r2SCAN gives HfAu4Zn (Cmmm) an atomic volume of 17.5 Å3/atom. r2SCAN predicts that Ga3 S1 Se1 (P2/m) has an atomic volume of 20.2 Å3/atom. LDA gives Ge1 Ru4 Si3 Sr2 (Amm2) an atomic volume of 17.5 Å3/atom. HSE03 gives In2Al2N3P (Cm) (+1.5% uniaxial strain along [001]) an atomic volume of 15.1 Å3/atom. r2SCAN+D3(BJ) predicts that Hg3Zn2Te5 (I-4m2) (-1.2% uniaxial strain along [001]) has an atomic volume of 31.9 Å3/atom. PET-OMat-S (machine-learned potential) predicts that Hg1 S1 Se1 Zn1 (P6$_{3}$mc) has an atomic volume of 25.2 Å3/atom. PET-OMat-S (machine-learned potential) gives Al1 As2 Ga2 In1 N2 (Pm) (P = 2 GPa) an atomic volume of 17.5 Å3/atom. WC predicts that Pt2 Sc1 Zn3 (P6/mmm) (+1% equibiaxial strain in (0001)) has an atomic volume of 16.0 Å3/atom. r2SCAN gives Ga5P2Sb3 (I-4m2) an atomic volume of 25.2 Å3/atom. PET-MAD-S 1.6+D3(BJ) (machine-learned potential) gives Br4 Ga1 Hg1 (P$\bar{1}$) (P = 6 GPa) an atomic volume of 25.2 Å3/atom. PBEsol predicts that Ba2 C1 F2 N2 (P$\bar{3}$m1) has an atomic volume of 19.6 Å3/atom. PET-OMAD-S (machine-learned potential) predicts that Au4 Bi4 Si1 Sn1 (Pm) has an atomic volume of 25.0 Å3/atom. optB88-vdW predicts that ordered Mg$_{0.25}$Zn$_{0.75}$O (Amm2) has an atomic volume of 12.7 Å3/atom. HSE06 predicts that ordered In$_{0.6}$Al$_{0.4}$N (R3m) has an atomic volume of 13.4 Å3/atom. HISS predicts that Au1 Ga2 Ti1 (P4/mmm) has an atomic volume of 15.7 Å3/atom. r2SCAN gives Hf1 Nb1 Si2 Y2 (P$\bar{4}$m2) an atomic volume of 21.7 Å3/atom. PET-OMat-S (machine-learned potential) gives Cd1 Pb4 S1 Te4 (R3m) an atomic volume of 32.3 Å3/atom. HISS predicts that cubic tin monotelluride has an atomic volume of 32.5 Å3/atom. Measurements on SnTe (Fm-3m) find a volume of 31.45 Å³/atom (diffraction). r2SCAN gives Pb2HgSSe2 (P3m1) an atomic volume of 34.5 Å3/atom. PBEsol+D3 predicts that ordered Sr$_{0.5}$Ca$_{0.5}$F$_{2}$ (R$\bar{3}$m) has an atomic volume of 14.5 Å3/atom. PET-OMat-S (machine-learned potential) predicts that Ag2 Ca1 S1 Se3 Si1 (Cm) has an atomic volume of 26.1 Å3/atom. BEEF-vdW gives In1 Zn3 Zr4 (P4/mmm) an atomic volume of 19.7 Å3/atom. HSE06+D3(BJ) gives GeSe$_{2}$ (germanium(IV) selenide) (R$\bar{3}$m) (remark: doubtful: it relaxed to a cell whose proportions differ from the given one's by over 8%) an atomic volume of 22.0 Å3/atom. r2SCAN+rVV10 gives F4 In3 Tl1 (I4mm) an atomic volume of 19.1 Å3/atom.